Calculated properties

PET-OMat-S (machine-learned potential) gives orthorhombic Al2 As1 Ga3 Sb4 (Imm2) a formation energy per atom of -0.18 eV per atom. r2SCAN+D3(BJ)+SOC gives Sc3As2 (R-3m) a N(E) within ~0.2 eV of E_F of 0.787 states/eV per atom. GGA-PBEsol gives monoclinic Ge5 S1 Te4 (C2/m) (remark: without LO-TO splitting) a highest-frequency Γ mode without LO–TO splitting of 165 cm⁻¹. HSE predicts that hexagonal Ag5 Sr1 (P6/mmm) (same cell size and shape as SrMg5) has a calculated E_gap of 0.00 eV. r2SCAN+rVV10 predicts that orthorhombic germanium monosulfide ([001] axis strained uniaxially by +0.8%) has a lattice parameter a of 10.57 angstrom, a b-axis lattice constant of 3.596 angstrom, a cell length c of 4.456 angstrom, a calculated density of 4.104 g/cc, a mean nearest-neighbour distance of 2.421 angstrom and a minimum first-shell distance around S of 2.421 angstrom. When GeS (Pnma) is measured, a = 10.44, b = 3.65, c = 4.3 Å (diffraction, on the paper's own axes). When unstrained GeS (Pnma) is measured, the density is 4.24 g/cm³ (single crystal, 298 K). r²SCAN predicts that tetragonal Ga1 Ni1 Pt2 (P4/mmm) has a formation energy per atom of -0.47 eV per atom. HSE gives Ta3Mo (Cmmm) (remark: doubtful: it includes the strain energy of another functional's geometry) a formation energy per atom of -0.10 eV per atom. HSE gives orthorhombic C3 Ta2 Ti1 (Immm) a formation energy per atom of -0.90 eV per atom.